## P4 Se1 Y5 (Immm)
r²SCAN results
net magnetic moment μ: 0.00 μB/atom

## fluorite calcium fluoride
Boltzmann equation in r2SCAN results
relative coherence contribution to the lattice thermal conductivity at 300 K (BTE, r2SCAN): 4.70 %
κL,max/κL,min at 300 K (r2SCAN, BTE): 1.00
lattice thermal conductivity along the least conductive direction at 300 K (BTE, r2SCAN): 10.93 W/m-K
⟨Γ/ω⟩ (phonon BTE, r2SCAN, 300 K): 2.62 %
mean phonon thermal conductivity at 300 K calculated with the r2SCAN functional: 10.9 W/m-K
measured: thermal conductivity 9.2 W/(m K) (295 K)

## Cr5 O16 P4 (P-1)
r2SCAN+U results
K0: 90 GPa

## hafnium oxide (Hf6O) (R-3), (11-26) face
r²SCAN results
E_surf: 2.14 J/m²